r2SCAN+rVV10 run on orthorhombic Al5As3S3 (Pmc21), (010) face finished: ionization potential (IP) = 6.30 eV
r2SCAN run on triclinic InAs3O9 (P-1), (10-2) face finished: ionization potential (IP) = 8.53 eV
r2SCAN+rVV10 run on tetragonal Be3TeSe2 (I-4m2), (116) face finished: ionization potential (IP) = 5.87 eV
r2SCAN run on Bi2O3 (P-421c), (101) surface finished: ionization potential (IP) = 5.00 eV
r2SCAN+rVV10 run on rhombohedral BaB2O4 (R-3), (01-15) face finished: ionization potential (IP) = 5.58 eV
r2SCAN run on trigonal Mg15Te4Se11 (P3m1), (11-20) face finished: ionization potential (IP) = 5.78 eV
r2SCAN+rVV10 run on rhombohedral Zn4InAsSe4 (R3m), (11-20) face finished: ionization potential (IP) = 5.54 eV
r2SCAN run on tetragonal AgCu2TaTe4 (P-42m), (001) face finished: ionization potential (IP) = 4.44 eV
r2SCAN+rVV10 run on VO2F (Cmcm), (010) surface finished: ionization potential (IP) = 9.22 eV
r2SCAN run on Cu4ZnSi2S7 (Cc), (010) surface finished: ionization potential (IP) = 4.74 eV
r2SCAN run on orthorhombic Bi2W2O9 (Pbcn), (310) face finished: ionization potential (IP) = 7.32 eV
r2SCAN run on CaAs2O6 (P-31m), (10-11) surface finished: ionization potential (IP) = 7.40 eV
r2SCAN run on SnGeSi2 (I-42d), (100) surface finished: ionization potential (IP) = 4.76 eV
r2SCAN+rVV10 run on CaPbS2 (Fd-3m), (100) surface finished: ionization potential (IP) = 4.66 eV
r2SCAN+rVV10 run on hexagonal YSF (P63/mmc), (10-10) face finished: ionization potential (IP) = 6.50 eV
r2SCAN run on SrTiO3 (R-3c), (10-10) surface finished: ionization potential (IP) = 6.71 eV [measured: SrTiO3 (cubic perovskite, Pm-3m): ionisation energy 7.5 eV ((001) face, photoelectron spectroscopy)]